Simulation summary

crystal & space group & system & method & remark & result & experiment \\
\hline
Co7Pd3 & P3m1 & - & DFT-PBE & - & cell parameter a 2.623 Å; c-axis length 20.84 Å; volumetric mass density 9.789 g cm⁻³; mean nearest-neighbor separation 2.509 Å; shortest center-to-vertex distance in the Co coordination polyhedron 2.423 Å; distance from Co to its farthest first-shell neighbor 2.671 Å & - \\
InAl2AsP2 & Cm & - & DFT-PBE & - & harmonic mean of the directional hole effective masses 0.245 m_0; G_Hill 39.03 GPa; polycrystalline Young's modulus (Hill) 98.68 GPa; Poisson's ratio (Hill) 0.264; empirical Vickers hardness estimate 5.894 GPa & - \\
Th2Ga & I4/mcm & - & DFT-r2SCAN & - & cell volume per atom 27.7 Å3/atom & volume 27.75 Å³/atom (diffraction) \\
HfTiZr2O8 & I-42m & - & DFT-r2SCAN & - & minimum optical phonon frequency ω_min at the Γ point (imaginary modes negative) 105.2 cm⁻¹; average ε∞ 5.159; direction-averaged n(0) 2.271; birefringence (ne − no) -0.143 & - \\
clinopyroxene MgGeO3 & C2/c & +3.6% uniaxial strain along [001], other dimensions held & PET-MAD-S 1.6 (machine-learned potential) & - & strain energy Es 10.71 meV atom⁻¹; uniaxial normal stress (compression negative) 8.565 GPa & - \\
Ga3V3N8 & Pm & uniaxially strained by -1.5% along [001] & DFT-PBEsol & - & theoretical bandgap 0.61 eV & - \\
Bi2SeTe2 & - & nanosheet & DFT-r2SCAN & - & minimum optical phonon frequency ω_min at the Γ point (imaginary modes negative) 36.99 cm⁻¹ & - \\
Pb2ZrTiO6 & P4mm & (001) biaxial strain, ε = +2.4% & PET-OMat-S (machine-learned potential) & - & minimum optical phonon frequency ω_min at the Γ point (imaginary modes negative) -135.9 cm⁻¹ & - \\
Pd & Fm-3m & +1% biaxial strain in the (001) plane & PET-OMAD-S (machine-learned potential) & - & cell volume per atom 14.6 Å3/atom & unstrained Pd (Fm-3m): volume 14.75 Å³/atom (diffraction) \\
chalcopyrite CuAlSe2 & I-42d & - & DFT (LDA) & - & theoretical bandgap 0.99 eV & band gap 2.67 eV (chalcopyrite, 298 K) \\
MgCdSn2O6 & R3 & (0001) biaxial strain, ε = -1% & DFT-PBEsol & - & harmonic mean of the directional hole effective masses 2.086 m_0; strain energy Es 2.755 meV atom⁻¹; average of the two in-plane principal stresses (tension taken as positive) -3.429 GPa & - \\
Rb2SnBrClI4 & I4mm & - & DFT-PBE & - & electron band mass 0.39 m_0 & - \\
CdZnSeTe & P3m1 & - & Stillinger-Weber (force field) & - & cell volume per atom 28.1 Å3/atom & - \\
Hf2ZrTi2N5 & Imm2 & - & vdW-DF-cx & - & near-Fermi-level density of states (DOS, window half-width ≈ 0.2 eV) 0.349 states/eV per atom & - \\
Na3SbS4 & I-43m & uniaxially strained by +1% along [111] & DFT-PBEsol & - & minimum optical phonon frequency ω_min at the Γ point (imaginary modes negative) 61.89 cm⁻¹; average ε∞ 5.074; direction-averaged n(0) 2.252 & - \\
ordered Zn0.25Cd0.75S & Pm & P1 atomic arrangement with 42% mixed pairs & DFT-PBEsol & - & cell volume per atom 23.3 Å3/atom & - \\
SnSe & - & nanosheet, in-plane strain: -1%, biaxial & HSE06@PBE & - & theoretical direct band gap 1.061 eV & - \\
CdSe & P63/mmc & - & SevenNet-0 (machine-learned potential) & doubtful: it includes the strain energy of another functional's geometry & E_f -0.44 eV atom⁻¹ & CdSe (P63mc): formation enthalpy -144.8 kJ/mol \\
K2SrH2Br2 & P4/mmm & under an applied pressure of 4 GPa & LDA+SOC & - & theoretical bandgap 2.35 eV & - \\
Sn3Ge4Se4Te3 & R3m & (0001) biaxial strain, ε = +1.6% & DFT-PBEsol & - & lattice strain Δd/d0 of the (0001) planes -1.713 % & - \\
beta-Sn3N4 & - & - & DFT-PBE & doubtful; without LO-TO splitting & maximum zone-center phonon frequency (no LO-TO splitting) 729 cm⁻¹ & - \\
bcc Fe & Im-3m & - & DFT-PBE & - & bulk modulus 193 GPa & bulk modulus 170 GPa (isothermal) \\
TaVS5 & C2/m & - & DFT-PBE & - & cell volume per atom 28.2 Å3/atom & - \\
body-centered cubic Nb & - & - & DFT-r2SCAN & - & cell volume per atom 18.0 Å3/atom & volume 17.98 Å³/atom (diffraction) \\